Crystal	Space group	Case	Functional	Remark	Result	observed
pyrite-type RhSe2	Pa-3	-	optB86b-vdW	doubtful: it includes the strain energy of another functional's geometry	heat of formation -0.41 eV per atom	-
W2Se3S	-	sheet, +1% biaxial strain in its plane	Stillinger-Weber (force field)	-	lowest zone-center optical phonon frequency (negative if imaginary) 119.3 cm^-1	-
ordered Sn0.25Ge0.5Si0.25O2	Pmmm, #47	under uniaxial strain of +1% in the [010] direction	MACE-MPA-0+D3(BJ) (machine-learned potential)	-	cell volume per atom 9.9 Å3/atom	-
L21 VCo2Al	-	-	DFT (r2SCAN)	-	cell volume per atom 11.7 Å3/atom	-
Zr4CdAlC2	P-6m2, #187	+0.75% biaxial strain parallel to (0001)	DFT (PBE)	-	lattice strain Δd/d_0 of the (0001) planes -0.400 %	-
ordered GaTe0.5Se0.5	R3m, #160	+1% biaxial strain parallel to (0001)	DFT (LDA)	-	cell volume per atom 26.4 Å3/atom	-
Y3Sc4N7	R-3m, #166	43% unlike-species pairs, R-3m ordering	TPSS	doubtful: it includes the strain energy of another functional's geometry	E − E(R3m ordering) -1.355 meV/atom	-
gallium selenide (GaSe)	-	two-dimensional crystal, biaxially strained in plane by +0.75%	PET-OMat-S (machine-learned potential)	without LO-TO splitting	highest-frequency Γ mode without LO–TO splitting 288 cm^-1	-
CaAgAs	P63/mmc	+3% uniaxial strain along [11-20]	DFT (r2SCAN)	-	cell volume per atom 22.7 Å3/atom	unstrained CaAgAs (P-62m): volume = 21.32 Å³/atom (diffraction)
Na2LaNdO4	I-4m2, #119	under uniaxial strain of +2% in the [110] direction	DFT (PBEsol)	-	average transverse strain -0.729 %	-
L11 NiCu	R-3m	-2.4% uniaxial strain along [1-100]	DFT (LDA)	-	cell volume per atom 10.3 Å3/atom	-
LaLuO3	Pnma	-0.8% biaxial strain in the (010) plane	DFT (PBEsol)	-	first-shell La bond distance (max.) 3.053 angstrom; lattice strain Δd/d_0 of the (010) planes 0.831 %	-
CdCoO2	Pmc21	spins ferromagnetic	DFT (PBE)	doubtful: it includes the strain energy of another functional's geometry	heat of formation -0.80 eV per atom	-
SnSbCl	P3m1	-	DFT (PBEsol)	-	heat of formation -0.18 eV per atom	-
MnFePt6	P4/mmm, #123	-0.8% biaxial strain parallel to (100)	SCAN	-	net magnetization 1.15 Bohr magnetons per atom	-
TiV2NbO8	Cmmm, #65	-	DFT (PBEsol)	-	net magnetization 0.25 Bohr magnetons per atom	-